{"compound": "Al2W3O12 (aluminum tungstate)", "space_group": "Pbcn", "method": "revTPSS", "mean atomic volume [Å^3/atom]": 15.8}
{"compound": "Ga4SnS7", "space_group": "Pc", "method": "r²SCAN+rVV10", "heat of formation [eV atom⁻¹]": -0.78}
{"compound": "MgB4 (magnesium tetraboride)", "space_group": "Pnma", "method": "LAK", "cell parameter a [Å]": 5.558, "b lattice parameter [Å]": 4.387, "cell parameter along the c axis [Å]": 7.308, "measured": "a = 5.464, b = 4.428, c = 7.472 Å (diffraction, on the paper's own axes)"}
{"compound": "K2NiF4-type Ba2ZrS4", "method": "PBE0", "cell parameter a [Å]": 4.971, "cell parameter along the c axis [Å]": 15.750, "measured": "a = 4.854, c = 15.911 Å (single crystal, 100 K, single-crystal X-ray diffraction)"}